nickel disilicide (space group Fm-3m), P = 6 GPa; DFT-r2SCAN; density of states within about 0.2 eV of the Fermi level: 0.261 states/eV per atom; mean Fermi velocity: 6.503 10⁵ m/s; Drude plasma energy (mean over directions): 5.331 eV; resistivity times mean free path, ρλ (mean over directions): 13.88 10⁻¹⁶ Ω m² [experiment: NiSi2 (Fm-3m) at ambient pressure: plasma energy = 4.6 eV]
Al2PSb (space group P-4m2), P = 1 GPa; PET-OMAD-S+D3(BJ) (machine-learned potential); volume: 23.4 Å³/atom
rock-salt ScAs (space group Fm-3m), at 15 GPa; DFT-PBE; volume: 18.1 Å³/atom [experiment: ScAs (Fm-3m) at ambient pressure: volume = 20.39 Å³/atom (diffraction)]
anti-La2O3-type Mg3Sb2, ε_[11-20] = -1%, uniaxial; DFT-r2SCAN; computed band gap: 0.55 eV [experiment: unstrained Mg3Sb2 (hexagonal, P-3m1): band gap = 0.82 eV]
LiMgPdSb (space group F-43m); DFT-PBE; formation energy: -0.56 eV/atom
Ga3P2As (space group I-4m2); DFT-PBEsol; lattice constant a: 3.900 Å; lattice constant c: 16.51 Å; density: 4.577 g/cm³; mean distance to the nearest neighbour: 2.377 Å
beryllium tungstate (space group F-43m); DFT-r2SCAN; electron effective mass: 2.79 m_e
3R-silver indium oxide; DFT-PBE (remark: doubtful: the gap is so narrow that the bands may be inverted); electron effective mass: 0.27 m_e
yttrium hexaboride (space group Pm-3m), P = 7.5 GPa; DFT-PBEsol; lattice constant a: 4.022 Å; density: 3.923 g/cm³; mean distance to the nearest neighbour: 1.790 Å; shortest distance from Y to its first shell of neighbours: 2.954 Å; longest distance from Y to its first shell of neighbours: 2.954 Å; change in volume: -3.868 % [experiment: YB6 (CaB6 type, Pm-3m) at ambient pressure: a = 4.1 Å (polycrystal, Y-rich phase boundary); YB6 (Pm-3m) at ambient pressure: density = 3.7 g/cm³]
Ti-Mo-Co compound TiMoCo6 (space group P-6m2); DFT-r2SCAN; bulk modulus: 266 GPa
Al2AsSb (space group P-4m2); DFT-PBEsol; transverse speed of sound in a polycrystal: 2.890 km/s; elastic Debye temperature: 323.6 K
NbAlC2 (space group P3m1); DFT-PBE (remark: doubtful: the cell's symmetry or starting geometry may have kept it from a lower structure); density of states within about 0.2 eV of the Fermi level: 0.282 states/eV per atom; mean Fermi velocity: 4.073 10⁵ m/s